DFT results

compound	space group	system	lab value	theory	remark	result
AgAl3	R-3m, #166	-	-	PBE	doubtful	D(E) averaged from about 0.2 eV below to about 0.2 eV above E_F 0.364 states/eV per atom
BaCaMn2Bi4	P4mm, #99	(100)-plane biaxial strain: +2%	-	PBEsol	not the ground state; doubtful	D(E) averaged from about 0.2 eV below to about 0.2 eV above E_F 0.699 states/eV per atom
PtCoNi2Ge2Si2	Pm, #6	(010)-plane biaxial strain: -1.5%	-	PBE	-	D(E) averaged from about 0.2 eV below to about 0.2 eV above E_F 0.321 states/eV per atom; strain energy per atom 2.713 meV per atom; mean in-plane stress (negative in compression) -2.407 GPa
body-centered cubic Na	-	-	plasma energy = 5.7 eV (by fitting optical data)	r2SCAN	-	D(E) averaged from about 0.2 eV below to about 0.2 eV above E_F 0.453 states/eV per atom; average Fermi velocity 11.00 10⁵ m/s; polarization-averaged intraband plasma energy 6.038 eV; ρ_0λ averaged over transport directions 14.53 10⁻¹⁶ Ω m²
VO2	I41/amd	-	-	PBEsol	-	D(E) averaged from about 0.2 eV below to about 0.2 eV above E_F 0.631 states/eV per atom; degree of spin polarisation around E_F 94.71 %; largest atomic spin magnetic moment 1.049 Bohr magnetons
SnGe3	P63mc	-	-	r2SCAN	-	D(E) averaged from about 0.2 eV below to about 0.2 eV above E_F 0.032 states/eV per atom
AgInSn	P3m1	on the lattice of CuInSn	-	PBE	-	D(E) averaged from about 0.2 eV below to about 0.2 eV above E_F 0.351 states/eV per atom; average Fermi velocity 11.07 10⁵ m/s
Ni3Sb	P63/mmc, #194	-	-	LAK	-	D(E) averaged from about 0.2 eV below to about 0.2 eV above E_F 0.780 states/eV per atom
CuBiOTe	P4/nmm, #129	+1% biaxial strain in (001), no Poisson relaxation	-	MS2	doubtful	D(E) averaged from about 0.2 eV below to about 0.2 eV above E_F 0.084 states/eV per atom
NiPdGeSi	Pm	+2% biaxial strain in the (100) plane	-	PBEsol	-	D(E) averaged from about 0.2 eV below to about 0.2 eV above E_F 0.290 states/eV per atom; strain energy per atom 7.964 meV per atom; mean in-plane stress (negative in compression) 4.322 GPa
NbO2	I41/amd	-	-	PBE	-	D(E) averaged from about 0.2 eV below to about 0.2 eV above E_F 0.261 states/eV per atom
ordered Ta0.75Nb0.25C	C2/m, #12	-	-	PBEsol	-	D(E) averaged from about 0.2 eV below to about 0.2 eV above E_F 0.332 states/eV per atom
ScTaC2	R-3m, #166	(0001)-plane biaxial strain: +0.8%	-	PBE	-	D(E) averaged from about 0.2 eV below to about 0.2 eV above E_F 0.148 states/eV per atom; strain energy per atom 2.113 meV per atom; mean in-plane stress (negative in compression) 4.082 GPa
Ti4Mo2CN	P-3m1, #164	-	-	LDA	-	D(E) averaged from about 0.2 eV below to about 0.2 eV above E_F 0.922 states/eV per atom
SiC	Pmma, #51	-	-	PBE	-	D(E) averaged from about 0.2 eV below to about 0.2 eV above E_F 0.187 states/eV per atom
AlBNSb	Pmm2, #25	3 GPa	-	LDA	-	D(E) averaged from about 0.2 eV below to about 0.2 eV above E_F 0.234 states/eV per atom